DFT results

Measurements on unstrained SiC (P63mc) find a volume of 10.34 Å³/atom (diffraction). According to AM05, 2H-SiC [P6_3mc, hexagonal] (-3% uniaxial deformation along [0001]) has a volume of 10 Å^3/atom.
According to HSE06, Ga4AsP3 [I-42m] has a volume of 21 Å^3/atom.
At the PBEsol level, MgB2GeO6 [R-3] shows a volume of 9 Å^3/atom.
According to r2SCAN, ordered In1.5Ga0.5O3 [Cmc2_1, orthorhombic] (at a pressure of 12 GPa) has a volume of 11 Å^3/atom.
In experiments on unstrained Cu2ZnGeSe4 (I-42m), the volume is 21.73 Å³/atom (diffraction). At the HSE06 level, stannite Cu2ZnGeSe4 (-1.2% uniaxial deformation along [100]) shows a volume of 22 Å^3/atom.
Experiment gives unstrained NbS (P63/mmc) a volume of 15.42 Å³/atom (diffraction). According to r2SCAN, NiAs-type NbS (-1% uniaxial deformation along [1-100]) has a volume of 16 Å^3/atom.
According to MS1, Zr2CSb [P63/mmc] has a volume of 18 Å^3/atom.
According to HSE06, SnSi2Ge2O9 [C2] has a volume of 12 Å^3/atom.
According to GFN1-xTB (tight binding), ordered In0.5Al0.5P [P-4m2, tetragonal] has a volume of 24 Å^3/atom.
At the PBEsol level, Rb2ThBr2I4 [C2/m, monoclinic] shows a volume of 43 Å^3/atom.
At the r2SCAN level, Sr2YAgSe4 [P2/m, monoclinic] (at a pressure of 4 GPa) shows a volume of 26 Å^3/atom.
According to LDA, AlB2 [P6/mmm, hexagonal] has a volume of 8 Å^3/atom.